DFT results

W2PtS6 (P3m1)
functional: PBE+D3(BJ)
volumetric mass density: 7.824 g/cc
average nearest-neighbor distance: 2.415 angstrom
lattice constant a: 3.211 angstrom
unit-cell edge length c: 17.95 angstrom
average nearest-neighbor distance at the 6-coordinate Pt site: 2.414 angstrom

Li6NBr3 (I4/m, #87), initial space group Cm
functional: SevenNet-l3i5+D3(BJ) (machine-learned potential)
cell volume per atom: 17 Å3/atom
measured: Li6NBr3 (Fm-3m): volume 17.59 Å³/atom (diffraction)

Hg2MgZn3Se6 (P1), P1 order with 43% unlike pairs
functional: PBEsol
energy measured from that of the P1 ordering with an unlike-pair fraction of 50%: -1.292 meV per atom

NbW2CN2 (P3m1, #156), at 2 GPa
functional: LAK
density of states within about 0.4 eV of the Fermi energy: 0.498 states/eV per atom

Sn2CGe (P-4m2, #115)
functional: LDA
Debye temperature (elastic): 335.0 K

LaRh3Ga2 (P6/mmm, #191), -2% isotropic strain within the (0001) plane
functional: MACE-MPA-0 (machine-learned potential)
cell volume per atom: 17 Å3/atom

zinc-blende gallium(III) phosphide (F-43m, #216)
functional: PET-OMAD-S (machine-learned potential)
modulus of rigidity (Hill average): 45.00 GPa
E_Hill: 113.3 GPa
single-crystal elastic constant C11: 118.9 GPa
single-crystal elastic constant C12: 58.17 GPa
single-crystal elastic constant C44: 58.56 GPa
ν_VRH: 0.259
measured: shear modulus 58 GPa (zincblende, isotropic polycrystal average), Young's modulus 139 GPa (polycrystal, 298 K), C11 143.6 GPa (single crystal, Brillouin scattering), C12 62 GPa (cubic), C44 70.47 GPa (zincblende, single crystal, 300 K, n-type, 1-8e16 cm-3), Poisson's ratio 0.31 (single crystal)

hcp Pd (P63/mmc), +2.25% shear strain between [1-100] and [0001]
functional: rev-vdW-DF2
density of states within about 0.2 eV of the Fermi energy: 2.375 states/eV per atom
average vF: 2.245 10⁵ m/s
energy relative to the unstrained structure: 0.714 meV per atom
tangential stress: 0.662 GPa

SiS2, sheet, on the lattice of GeS2
functional: PBEsol
average nearest-neighbor distance: 2.180 angstrom
geometric thickness (center to center of the outermost atoms): 2.650 angstrom
average nearest-neighbor distance at the 4-coordinate Si site: 2.180 angstrom

W3MoRu2 (Amm2, #38)
functional: WC+SOC
density of states within about 0.2 eV of the Fermi energy: 0.834 states/eV per atom

ZrSnS2Se2 (Cm, #8), -1.2% isotropic strain within the (100) plane
functional: PBE+D3(BJ)
cell volume per atom: 23 Å3/atom

W2SSe3, sheet
functional: HSE06@PBE
remark: doubtful
electron affinity: 3.0 eV

LaAlO3 (Imma)
functional: PBEsol+D3
calculated direct band gap: 3.784 eV
measured: LaAlO3 (R-3c): band gap 5.6 eV (single crystal, optical measurement)

Rb4Pd3Ni3S8 (C2, #5), -1% isotropic strain within the (001) plane
functional: r2SCAN
remark: doubtful
reciprocal of the direction-averaged inverse hole effective mass: 2.571 m_0

Ta2NbMoCo8 (P3m1, #156)
functional: PBE
lattice constant a: 4.748 angstrom
unit-cell edge length c: 7.701 angstrom
volumetric mass density: 11.29 g/cc
average nearest-neighbor distance: 2.477 angstrom
shortest Nb nearest-neighbour distance: 2.758 angstrom
maximum first-shell bond length around niobium: 2.955 angstrom

CuZr (Pm-3m), +3% biaxial strain in the (111) plane, other dimensions held
functional: PBEsol
net spin moment: 0.0 μ_B/atom